First-principles data

crystal; space group; system; observed; theory; remark; result
GeSi2O6; C222; -; -; GW (G₀W₀@PBE); -; calculated min. direct gap 7.918 eV
PbTiO₃; Pm-3m, #221; using the PbZrO₃ cell parameters; -; GGA-PBE; -; "mean nearest-neighbour (NN) spacing 2.267 Å; ⟨dNN⟩ (Ti site, 6-fold coordination) 2.094 Å"
RuIr₂Co₂; I4/mmm, #139; -; -; MACE-MPA-0 (machine-learned potential); -; "VRH shear modulus G 164.2 GPa; modulus of elasticity (Hill average) 415.2 GPa; elastic stiffness coefficient c11 563.6 GPa; elastic stiffness coefficient c12 105.1 GPa; elastic stiffness coefficient c13 225.8 GPa; elastic stiffness coefficient c33 409.7 GPa"
B1 MgS; -; (001)-plane biaxial strain: -1.5%; -; GW (G₀W₀@PBE); -; calculated min. direct gap 5.168 eV
Ta₃Mo; P4/mmm, #123; -; -; LDA; -; atomic volume 16.7 A^3/atom
Co4AlGe; P-6m2; -; -; PW91; doubtful: it includes the strain energy of another functional's geometry; formation energy from the elements -0.12 eV atom⁻¹
ScVI₆; P-31m, #162; -; -; r²SCAN; -; net magnetization 0.25 μB per atom
BaPbSn₂O₆; Amm2, #38; (001)-plane biaxial strain: -0.8%; -; vdW-DF-C09; -; "strain energy per atom 1.663 meV per atom; mean in-plane normal stress in the tension-positive convention -2.374 GPa"
Sc₂InGaN₄; Pmm2, #25; (001)-plane biaxial strain: -0.5%; -; GGA-PBE; -; "maximum first-shell bond length around gallium 2.266 Å; ε⊥ (normal to the (001) plane) 0.278 %"
HfO₂; P4₂/nmc, #137; -; HfO2 (P21/c): volume = 11.53 Å³/atom (diffraction); GGA-PBE; -; atomic volume 11.3 A^3/atom
SnSiC₂; P3m1, #156; -; -; GGA-PBEsol; -; formation energy from the elements 0.41 eV atom⁻¹
Al4Hf3C6; R-3m; -; -; GGA-PBEsol; -; formation energy from the elements -0.52 eV atom⁻¹
Pb2SeTe; P4/mmm; -; -; GGA-PBE; without LO-TO splitting; highest optical phonon frequency at Γ 77 cm-1
WMo₃N₄; C2/m, #12; (100)-plane biaxial strain: +2.4%; -; r²SCAN; -; "lattice parameter along the a axis 12.30 Å; lattice constant b 2.921 Å; cell length c 5.069 Å; volumetric mass density 10.54 g/cc; mean nearest-neighbour (NN) spacing 2.171 Å; minimum first-shell distance around Mo 2.154 Å"
Al2SiO5; Cmcm; -; Al2SiO5 (Pnma): band gap = 9.1 eV (single crystal, XPS valence edge plus core-level electron energy loss onset); HSE06@PBE; -; calculated min. direct gap 7.256 eV
ZrSiTe; P4/nmm, #129; -; -; PET-MAD-S 1.6 (machine-learned potential); doubtful: it relaxed to a cell whose proportions differ from the given one's by over 8%; "VRH shear modulus G 27.69 GPa; modulus of elasticity (Hill average) 64.82 GPa; elastic stiffness coefficient c11 143.1 GPa; elastic stiffness coefficient c12 36.50 GPa; elastic stiffness coefficient c13 16.04 GPa; elastic stiffness coefficient c33 16.68 GPa"
Co₇Si₄; P-6m2, #187; FM spin arrangement; -; LDA; -; "spin polarization near EF -12.13 %; highest spin magnetic moment among all atomic sites 0.494 μB"
Sn8S3Se3Te2; Pm; +1.5% uniaxial strain along [100]; -; GGA-PBE; -; calculated min. direct gap 0.591 eV
Hf₂TaC₃; Immm, #71; -; -; GGA-PBEsol; -; "volumetric mass density 13.54 g/cc; mean nearest-neighbour (NN) spacing 2.257 Å; lattice parameter along the a axis 3.212 Å; lattice constant b 4.541 Å; cell length c 9.648 Å; ⟨dNN⟩ (Ta site, 6-fold coordination) 2.253 Å"
GaIn₃O₆; R3, #146; using the ScIn₃O₆ cell parameters; -; GGA-PBE; -; hole conductivity effective mass (directional harmonic mean) 1.736 m₀
WMoTe₄; -; freestanding sheet; -; GGA-PBE; -; calculated min. direct gap 1.009 eV
α-CsSb; P212121; -; -; revTPSS; doubtful: it includes the strain energy of another functional's geometry; formation energy from the elements -0.50 eV atom⁻¹
zinc-blende CdTe; -; under biaxial strain of -3% in the (001) plane, other dimensions fixed; -; SevenNet-0 (machine-learned potential); -; min. optical phonon freq. at Γ (imag. as negative) 142.7 cm-1
BeCd2Se2Te; P3m1; -; -; GGA-PBE; -; conduction-band effective mass 0.10 m₀